{"compound": "orthorhombic PbO2", "space_group": "Pnma", "experiment": "PbO2 (P42/mnm): volume = 13.87 Å³/atom (diffraction)", "method": "r2SCAN", "volume [Å³/atom]": 13.3}
{"compound": "orthorhombic TiTaNb3Os3", "space_group": "Pmma", "method": "r2SCAN", "formation enthalpy [eV per atom]": -0.44}
{"compound": "PdSe", "space_group": "P42/m", "method": "r2SCAN", "bulk modulus [GPa]": 103}
{"compound": "ThCr2Si2-type BaNi2As2", "method": "PBEsol", "formation enthalpy [eV per atom]": -0.70}
{"compound": "cubic AgCu3TiS4", "space_group": "P-43m", "method": "r2SCAN+rVV10", "volumetric mass density [g/cm³]": 4.75, "signed distance to the hull of all other phases (positive above) [meV/atom]": -7, "cohesive energy (E_coh) [eV per atom]": 4.34}
{"compound": "SiS2", "space_group": "I-42d", "method": "HSE06", "computed band gap E_g [eV]": 2.72}
{"compound": "trigonal KYP2O6", "space_group": "P-31c", "method": "r2SCAN", "volume [Å³/atom]": 15.0}
{"compound": "monoclinic MnRhIr2Si2", "space_group": "P2_1/m", "method": "r2SCAN", "magnetic moment [μ_B/atom]": 0.00}
{"compound": "rhombohedral ScCrO2", "space_group": "R-3m", "method": "r2SCAN+U", "bulk modulus [GPa]": 141}
{"compound": "tetragonal YRhIrSi2", "space_group": "P4/nmm", "method": "PBE", "magnetic moment [μ_B/atom]": 0.00}
{"compound": "monoclinic SrTcN3", "space_group": "C2/c", "method": "r2SCAN", "formation enthalpy [eV per atom]": -0.54}
{"compound": "monoclinic PbGe2O6", "space_group": "C2/m", "method": "r2SCAN", "magnetic moment [μ_B/atom]": 0.00}